At the MS2 level, Ag3VO4 (C2/c) shows a heat of formation of -1.1 eV per atom. Experimentally, CeOs4P12 (Im-3) has a bulk modulus of 150 GPa (filled skutterudite, LaFe4P12 type, x-ray diffraction). At the OFR2 level, CeOs4P12 (Im-3) shows a B0 of 185 GPa. Measurements on Sb2Se3 (Pnma) find a volume of 27.09 Å³/atom (diffraction). According to BLYP, orthorhombic antimony selenide (remark: it relaxed far from the starting structure) has a cell volume per atom of 47 Å^3/atom. When MgWO4 (P2/c) is measured, a = 4.689, b = 5.675, c = 4.929 Å (on the paper's own axes). At the RPBE level, wolframite-type MgWO4 (P2/c) shows a lattice parameter along the a axis of 4.789 Å, a length of lattice vector b of 5.831 Å, a cell parameter along the c axis of 5.009 Å and a unit-cell angle β of 90.81 degrees. According to optB86b-vdW, BaMgF4 (Cmc21) has a heat of formation of -3.9 eV per atom. As measured, ZrSe3 (P21/m) has an optical gap of 1.2 eV (ZrSe3 type, optical absorption). At the SCAN level, ZrSe3 (P21/m) shows a calculated Eg of 0.7 eV. Measurements on LiCoO2 (R-3m) find a bulk modulus of 149 GPa. According to optB86b-vdW, Reuss's bound, as under hydrostatic pressure, layered lithium cobalt oxide has a B0 of 150 GPa. In the lab, LaNiC2 (Amm2) shows a = 3.956, b = 4.563, c = 6.204 Å (on the paper's own axes). According to AM05, lanthanum nickel carbide (Amm2) has a lattice parameter along the a axis of 3.948 Å, a length of lattice vector b of 4.526 Å and a cell parameter along the c axis of 6.028 Å. Experimentally, Ge (Fd-3m) has a longitudinal speed of sound of 5.5 km/s (single crystal), a transverse speed of sound of 3.26 km/s and a Debye temperature of 366 K (cubic, 300 K). At the SCAN level, germanium shows a compressional wave velocity vp of 5.22 km s⁻¹, a transverse sound velocity of 3.20 km s⁻¹ and a Debye characteristic temperature of 368 K. Measurements on BeTe (F-43m) find a band gap of 2.7 eV (zincblende). According to r2SCAN with independent particles and G0W0's gap, where absorption reaches 1 per μm, beryllium telluride (F-43m) (with r2SCAN cell and atomic positions) (remark: by direct transitions alone, 1.82 eV above the indirect gap) has a calculated optical (excitonic) gap of 5.07 eV. In experiments on FeNi3 (Pm-3m), the C11 is 246 GPa (298 K) and the C12 is 148 GPa (298 K). According to vdW-DF3-opt2, awaruite (FeNi3) has a modulus of elasticity in shear (isotropic) of 101 GPa, an isotropic Young's modulus of 261 GPa, an isotropic Poisson's ratio of 0.293, an elastic modulus C11 of 296 GPa, an elastic modulus C12 of 166 GPa and an elastic modulus C13 of 166 GPa. As measured, HgCl (I4/mmm) has a volume of 27.35 Å³/atom (diffraction). At the r2SCAN-L level, calomel (mercurous chloride) shows a cell volume per atom of 29 Å^3/atom. Experimentally, YbS (Fm-3m) has a = 5.696 Å (cubic). At the OFR2 level, rock-salt ytterbium monosulfide shows a lattice parameter along the a axis of 5.493 Å. When Rb2S (Fm-3m) is measured, the volume is 37.31 Å³/atom (diffraction). At the PET-OMATPES (a learned potential that was trained on r2SCAN), at its own relaxed structure and not DFT's level, antifluorite rubidium sulfide (Fm-3m) shows a cell volume per atom of 39 Å^3/atom. In the lab, BiTeI (P3m1) shows a formation enthalpy of -82.58 kJ/mol (298 K, EMF data of Aliev and Babanly 2008). At the r2SCAN-L level, bismuth telluroiodide (P3m1) shows a heat of formation of -0.4 eV per atom. In experiments on V3Si (Pm-3n), the formation enthalpy is -37 kcal/mol (A15, 298 K). According to r2SCAN, A15 trivanadium silicide (Pm-3n) has a heat of formation of -0.5 eV per atom. Experimentally, SrF2 (Fm-3m) has a zone-centre TO phonon of 223 cm⁻¹ (fluorite, 298 K). At the revPBE level, fluorite-type strontium fluoride shows a νTO(Γ) of 176 1/cm. According to r2SCAN+D3, Sc3CrO6 (R-3) has a cell volume per atom of 11 Å^3/atom. At the LAK level, hexagonal Laves phase TaFe2 shows a net magnetic moment μ of 1.6 Bohr magnetons per atom. Experimentally, BAs (F-43m) has a bulk modulus of 148 GPa (zinc blende). According to PET-OMat, Reuss's bound at 300 K, on a structure that the potential relaxed and DFT didn't, cubic BAs (F-43m) has a B0 of 124 GPa. Experiment gives MgO (Fm-3m) a highest zone-centre phonon of 396 cm⁻¹ (rocksalt, single crystal, 300 K, infrared spectroscopic ellipsometry). At the HSE06+D3 level, magnesium oxide (remark: without LO-TO splitting) shows a highest phonon wavenumber at q = 0 (without LO–TO splitting) of 428 1/cm. According to PBEsol, potassium metaborate (R-3c) has a calculated minimum direct band gap of 4.20 eV. According to PBEsol, ThCr2Si2-type LaPd2As2 has a lattice parameter along the a axis of 4.284 Å and a cell parameter along the c axis of 10.355 Å. When Na2ZnGe2Se6 (I4/mcm) is measured, a = 7.757, c = 18.734 Å (293 K, diffraction). At the revPBE+D3 level, Na2ZnGe2Se6 (I4/mcm) shows a lattice parameter along the a axis of 7.569 Å and a cell parameter along the c axis of 18.557 Å.